First-principles data

compound, symmetry, system, functional, remark, result, observed
SnCd₄SiO₈, "F-43m, cubic", -, DFT (PBEsol), doubtful, static dielectric constant 13.1, -
Mn₈N, "Fm-3m, cubic", -, HSE06 hybrid DFT, -, magnetic moment 3.91 μB per atom, -
FeAlSc₆O₂, "Fm-3m, cubic", -, r2SCAN meta-GGA, doubtful: the cell and its end members may not have kept one structure, energy of mixing from Sc3AlO and Sc3FeO in the Pm-3m structure -11.47 meV/atom, -
Ru₂LaSi₂N, "I4/mmm, tetragonal", "+3% strain along the [110] axis, no transverse cell relaxation", HSE12s, -, computed band gap 0.00 eV, -
AlIrO₄, "Cmmm, orthorhombic", -, SevenNet-l3i5 (machine-learned potential), -, lowest optical phonon at the zone centre (negative if imaginary) 141.7 cm⁻¹, -
Ni₄TaHfSi₄, "Cmmm, orthorhombic", at 15 GPa, HSE06 hybrid DFT, -, volume 12.1 Å³ per atom, -
CuLaGe, "P-6m2, hexagonal", -, DFT (PBEsol), -, "density of states within about 0.2 eV of the Fermi level 0.649 states/eV per atom; mean Fermi velocity 2.701 10⁵ m/s; Drude plasma energy (mean over directions) 2.786 eV; Drude plasma energy (in the basal plane) 3.030 eV; Drude plasma energy (along c) 2.220 eV; resistivity times mean free path, ρλ (mean over directions) 25.76 10⁻¹⁶ Ω m²", -
HfO2, P42/nmc, -, r2SCAN meta-GGA, -, shear modulus (Hill average) 69.51 GPa; Young's modulus (Hill average) 187.7 GPa; elastic constant C11 407.7 GPa; elastic constant C12 252.3 GPa; elastic constant C13 70.15 GPa, "HfO2 (P21/c): shear modulus 109.2 GPa (powder, sonic resonance at room temperature); HfO2 (monoclinic, P21/c): Young's modulus 240 GPa (298 K)"